Simulation summary

- orthorhombic AlCo5IrMo (#38), (100) plane strained biaxially by -1.5%, remaining dimensions unchanged: GGA-PBEsol (remark: doubtful: the average over energy may be far from the value at the Fermi level itself, and can even change the other way) near-Fermi-level density of states (DOS, window half-width ≈ 0.2 eV) 1.161 states/eV per atom
- triclinic GaAlZn2Ag2Te6 (#1): GGA-PBEsol calculated smallest direct gap 0.299 eV
- trigonal NaGeBiTe3 (#156): rMGGAC calculated smallest direct gap 1.685 eV
- Ba2LaNbO6 (C2/m): r²SCAN mean atomic volume 16.2 Å³/atom; vs measured: volume 16.10 Å³/atom (diffraction)
- trigonal RhIrBaO6 (#149), P = 2 GPa: vdW-DF-C09 (remark: doubtful: the average over energy may be far from the value at the Fermi level itself, and can even change the other way) near-Fermi-level density of states (DOS, window half-width ≈ 0.2 eV) 0.646 states/eV per atom
- rock-salt SrS: SCAN hole effective mass (harmonic mean over directions) 0.570 m₀
- rhombohedral TiBaH4 (#166): GGA-PBEsol second-order elastic constant C33 147.9 GPa, second-order elastic constant C44 41.04 GPa, VRH Poisson's ratio 0.289, longitudinal sound velocity v_l (polycrystalline) 4.664 km s⁻¹, shear sound speed (polycrystalline) 2.540 km s⁻¹, θ_D from elastic constants 376.9 K
- orthorhombic InMg5 (#38): r2SCAN+SOC calculated band-gap energy 0.00 eV
- anticotunnite Mg2Si: MACE-MPA-0 (machine-learned potential) mean atomic volume 19.6 Å³/atom; vs measured: Mg2Si (Fm-3m): volume 21.34 Å³/atom (diffraction)
- Re2S2SeTe, sheet: WC+SOC near-Fermi-level density of states (DOS, window half-width ≈ 0.2 eV) 0.332 states/eV per atom
- rhombohedral WPtSe4 (#166): r2SCAN+rVV10 heat of formation -0.33 eV per atom
- hexagonal MoO3 (#173): GGA-PBEsol bulk modulus B_0 79 GPa